Calculated properties

| crystal | space group | case | expt. | method | remark | result |
|---|---|---|---|---|---|---|
| ordered SnS₀.₅Se₁.₅ | P-3m1 | Nb_Sn defect (next to 6 Se), 8.33% Nb substitution | - | r2SCAN+D3(BJ) | doubtful | M_tot per cell 0.250 Bohr magnetons; largest single-site spin moment (m_max) 0.113 Bohr magnetons |
| CsNC | Amm2 | (010) surface, 8.6 Å film | - | PBEsol | - | surface energy per unit area 0.13 J m⁻² |
| Ag1 Ir1 | P4/mmm | - | - | PBEsol | doubtful | total magnetic moment per atom 0.18 μB/atom |
| Ag2HgSiTe4 | I-42m | - | - | LDA | - | cell parameter a 6.227 Å; unit-cell parameter c 12.29 Å; ρ 6.655 g/cm^3; mean NN distance 2.614 Å; minimum interatomic distance 2.539 Å |
| GeCSn14 | F-43m | - | - | PET-MAD-S 1.6 (machine-learned potential) | - | formation energy from the elements 0.22 eV per atom |
| InAlO3 | Cm | - | - | MACE-MPA-0+D3(BJ) (machine-learned potential) | - | G_Hill 46.32 GPa; Hill-averaged Young's modulus 127.1 GPa; maximum phonon frequency at Γ (simulation cell) 767.7 cm-1 |
| Ni3 Pt1 Si4 | Pm | Co_Ni defect (site 2 of 3), 1 out of 12 | - | r²SCAN | - | DOS within ~0.4 eV of E_F 0.268 states/eV per atom |
| rutile SnO2 | P42/mnm | (100) surface, 11.9 Å film | SnO2 (P42/mnm): ionisation energy 7.9 eV (valence band maximum relative to vacuum) | PW91 | - | IP 8.12 eV |
| β-Si₃N₄ | - | Al_Si defect, 1 out of 12 | undoped Si3N4 (amorphous): band gap 5.0 eV (298 K) | r²SCAN | doubtful: the moment doesn't fit the electron count, so bands are partly filled on this k-mesh | calculated largest energy gap near the Fermi level 4.834 eV; calculated electronic gap between occupied and empty levels 0.000 eV |
| Fe1 H4 Mn1 O4 | P2/m | Ga_Mn defect, 1 out of 4 | - | rVV10 | not the ground state | M_tot per cell 30.07 Bohr magnetons; largest single-site spin moment (m_max) 4.158 Bohr magnetons |
| ordered In₀.₅Ga₀.₅S | R3m | - | - | PBE+D3 | - | calculated lowest direct band-gap energy E_dir 0.928 eV |
| 3R-MoSe2 | R3m | - | a = 3.292, c = 19.392 Å (3-layer polytype, powder); MoSe2 (2H, P63/mmc): density 6.98 g/cm³ | PBE+D3(BJ) | - | cell parameter a 3.281 Å; unit-cell parameter c 18.95 Å; ρ 7.159 g/cm^3; mean NN distance 2.526 Å; average spacing between adjacent layers 6.317 Å |
| Mo1 Rb4 Se4 | P-43m | - | - | PET-OMat-S (machine-learned potential) | - | G_Hill 6.89 GPa; Hill-averaged Young's modulus 17.65 GPa; elastic modulus C11 25.69 GPa; elastic modulus C12 7.22 GPa; elastic modulus C44 5.66 GPa; maximum phonon frequency at Γ (simulation cell) 253.8 cm-1 |
| In2AlSb3 | I-4m2 | (100) surface, 4.6 Å film | - | r²SCAN | - | IP 5.08 eV |
| Hf3ZnN | Cmcm | O substituting for N, 1 in 6 | - | PBE | - | DOS within ~0.4 eV of E_F 0.595 states/eV per atom |
| Hg1 S1 | P6₃mc | - | Hg1 S1 (phase not stated): formation enthalpy -58.2 kJ/mol (298 K) | LDA | - | formation energy from the elements -0.29 eV per atom |